First-principles data

Na2HgI4 [I-4] by PBE → effective mass of electrons 0.66 m₀
ordered In0.75Ga0.25Se0.625S0.375 [Pm], -0.8% (001) biaxial strain by PBE+D3(BJ) → longest In–neighbour distance in the first coordination sphere 2.775 Å, strain component in the direction normal to (001) 0.508 %
Ga2PAs [P3m1], +1.5% biaxial strain in the (0001) plane by PBEsol → atomic volume 21.8 A^3/atom
PbGeO3 [Cm], +2% uniaxial strain along [100] by PET-OMAD-S (machine-learned potential) → E(ε) − E(0) 0.489 meV/atom, uniaxial stress (tension positive) 0.533 GPa
HfSi3C2Ge2 [Pm] by SevenNet-l3i5 (machine-learned potential) (remark: without LO-TO splitting) → highest Γ-point phonon frequency 804 cm^-1
ordered Sn0.5Ge0.5S0.5Se0.5, 2D sheet, uniaxial strain εxx = -1%, x ∥ shortest lattice vector by PBEsol → effective mass of electrons 0.17 m₀
Cu3Se2 [P4mm] by PET-OMAD-S (machine-learned potential) → C44 18.26 GPa, ν (Hill average) 0.366, longitudinal wave velocity of the polycrystalline aggregate 3.901 km/s, shear sound speed (polycrystalline) 1.794 km/s, elastic-constant Debye temperature TD 238.4 K
Mg10TlIn [C2], -3.6% (001) biaxial strain by PBEsol → atomic volume 21.9 A^3/atom
ordered Ta2.5Nb0.5CN2 [Cm] by r2SCAN → atomic volume 11.7 A^3/atom
ordered Bi2S0.5Se0.5Te2 [C2/m], P = 6 GPa by PBE+D3(BJ) → atomic volume 28.0 A^3/atom
O3-NaCrO2 [R-3m], under uniaxial strain of -2% in the [1-100] direction by PBEsol (remark: not the ground state; without LO-TO splitting) → highest Γ-point phonon frequency 557 cm^-1
Ba2ScTaO6 [P4/mmm] by PW91 → effective mass of electrons 0.43 m₀
AuReO4 [I4_1/a] by r2SCAN (remark: doubtful: it relaxed to a cell whose proportions differ from the given one's by over 8%) → harmonic mean of the directional hole effective masses 2.268 m₀, C11 58.00 GPa, C12 33.61 GPa, C13 49.07 GPa, C33 78.87 GPa
Ge6Sn2Se7Te [Pm], -1.5% biaxial strain in the (001) plane by MACE-MPA-0 (machine-learned potential) → atomic volume 25.2 A^3/atom
InCrO3 [R3c], (10-10) biaxial strain, ε∥ = +2%, ε⊥ = 0 by PBE → maximum local spin moment 2.454 μB, E(ε) − E(0) 9.097 meV/atom, average in-plane stress (σxx + σyy)/2 (tensile > 0) 6.925 GPa; vs experiment: InCrO3 (Pnma): ordered moment = 2.5 μB (for Cr, at 1.5 K, by neutron diffraction, on a polycrystal)
In3PSb2 [Imm2], +0.75% uniaxial strain along [100] by PBEsol → lattice parameter a 4.491 Å, lattice parameter b 13.38 Å, unit-cell parameter c 6.264 Å, ρ 5.460 g cm⁻³, ⟨dNN⟩ 2.646 Å, d_min(Sb–first shell) 2.802 Å